Computed values

Ba2SrIrSe6 (Fm-3m, #225) was studied in GGA-PBEsol, where its volume equals 29 Å³/atom.
Within GGA-PBEsol, RuAu5 (C2/m, #12) is found to have a volume of 16 Å³/atom.
Within GGA-PBEsol, KAuH3 (I4/mmm) is found to have a static dielectric constant of 13.
Ba3Sr2CaPd3Ag3 (C2, #5) (-1% biaxial strain in the (100) plane) was studied in MACE-MPA-0 (machine-learned potential), where its volume equals 31 Å³/atom.
SiH2Br2 (C2/c, #15) (at 2 GPa) was studied in rVV10, where its volume equals 19 Å³/atom.
Rb2CaMgSb2 (P-4m2, #115) (+1% uniaxial strain along [001]) was studied in SCAN0, where its calculated band gap equals 2.6 eV.
C8H8N18O8 (P-1, #2) (+2% biaxial strain in the (001) plane) was studied in N12, where its hole mass (harmonic mean over directions) equals 6.117 m_e.
Within r²SCAN, Mo2RuNiSi2 (Ima2) is found to have a formation energy of -0.1 eV/atom.
Within rev-vdW-DF2, NbSn2S3Se3 (R3, #146) (at 4 GPa) is found to have a volume of 22 Å³/atom.
Mn2Pd8Ga (C2/m) was studied in GGA-PBEsol (remark: not the ground state), where its mean distance from the Mn site to its 12 nearest neighbours equals 2.722 Å.
Cu8Ga (I4/mmm, #139) (-1% uniaxial strain along [001]) was studied in r²SCAN, where its volume equals 12 Å³/atom.
Mn7Cr (I4/mmm) was studied in PBEsol+SOC (remark: doubtful), where its density of states within about 0.2 eV of the Fermi level equals 1.942 states/eV per atom, its largest spin moment on one atom equals 2.406 μB and its largest orbital moment on one atom, in size equals 0.019 μB.
Within HSEsol, B2 YSb is found to have a volume of 27 Å³/atom. Measurements on YSb (Fm-3m) find a volume of 29.28 Å³/atom (diffraction).
Pd2PtSn4 (C2/m, #12) (on the lattice of Pd2NiSn4) was studied in r²SCAN, where its mean distance to the nearest neighbour equals 2.661 Å and its mean distance from the Pt site to its 8 nearest neighbours equals 2.738 Å.
Within GGA-PBEsol, HfMnCoRh (F-43m) is found to have a density of states within about 0.2 eV of the Fermi level of 0.533 states/eV per atom, a mean Fermi velocity of 3.121 10⁵ m/s, a spin polarisation near the Fermi level of 8.71 % and a largest spin moment on one atom of 3.427 μB.
Within AM05, CaZnAsH (R-3m) (remark: doubtful: it includes the strain energy of another functional's geometry) is found to have a formation energy of -0.7 eV/atom.
Mg3TiRh4 (P4/mmm) (+3.6% uniaxial strain along [001]) was studied in PET-OMAD-S (machine-learned potential), where its energy relative to the unstrained cell equals 7.771 meV/atom and its uniaxial stress, positive in tension equals 4.670 GPa.
SbAlO3 (R3m, #160) was studied in GGA-PBEsol, where its mean electron effective mass equals 0.39 m_e.
Within GGA-PBEsol, SrCaAu2Ga2 (P-3m1) (-3% uniaxial strain along [0001]) (remark: doubtful: the k-mesh, or the interpolation on it, may be too coarse) is found to have a density of states within about 0.2 eV of the Fermi level of 0.533 states/eV per atom.
Within rev-vdW-DF2, alpha-SnSe (+1.5% uniaxial strain along [001]) is found to have a volume of 28 Å³/atom. Experiment gives unstrained SnSe (Fm-3m) a volume of 27.27 Å³/atom (diffraction).
Within r²SCAN, RhC6N6H3 (P-31m, #162) (-1.2% biaxial strain in the (0001) plane) is found to have a volume of 13 Å³/atom.
Within WC, rhombohedral BiFeO3 (+2% biaxial strain in the (11-20) plane) is found to have a largest spin moment on one atom of 3.492 μB. In the lab, unstrained BiFeO3 (R3c) shows an ordered moment of 3.75 μB (for Fe).
Within optB88-vdW, Rb6H4ClF (C2/m, #12) (on the lattice of K6H4ClF) (remark: doubtful) is found to have a hole mass (harmonic mean over directions) of 1.605 m_e.
Within MACE-MPA-0 (machine-learned potential), LiZrPt2 (P4/mmm) is found to have a shear modulus (Hill average) of 44.31 GPa, a Young's modulus (Hill average) of 120.8 GPa, an elastic constant C11 of 167.0 GPa, an elastic constant C12 of 135.0 GPa, an elastic constant C13 of 113.6 GPa and an elastic constant C33 of 282.2 GPa.
ordered Zr0.5Ti0.5C (P-3m1, #164) was studied in r²SCAN, where its volume equals 12 Å³/atom.
Within r²SCAN, IrCu3 (C2/m) (-1% biaxial strain in the (001) plane) is found to have a volume of 12 Å³/atom.
Sn2TiPtSe8 (P2/m, #10) (at 2 GPa) was studied in N12, where its density of states within about 0.4 eV of the Fermi level equals 0.283 states/eV per atom.
CoNi3Cu2 (P-3m1, #164) was studied in EAM (force field) (remark: without LO-TO splitting), where its highest zone-center phonon frequency equals 308 cm-1.
ordered GeSe0.25Te0.75 (Cm, #8) (-1.2% biaxial strain in the (001) plane) was studied in PET-OMAD-S (machine-learned potential), where its energy relative to the unstrained cell equals 1.325 meV/atom and its mean in-plane stress, positive in tension equals -0.695 GPa.
Within GGA-PBEsol, CrCo2Ge (P4/mmm, #123) (-1.6% biaxial strain in the (110) plane) is found to have a net magnetic moment of 1.0 μB/atom.
Within r²SCAN-L, KTaO3 (Pm-3m, #221) (-1% biaxial strain in the (110) plane) is found to have an energy relative to the unstrained cell of 3.765 meV/atom and a mean in-plane stress, positive in tension of -4.257 GPa.
MgSc2Ir (P4/mmm, #123) (+1% biaxial strain in the (110) plane) was studied in PET-OMAD-S (machine-learned potential), where its volume equals 20 Å³/atom.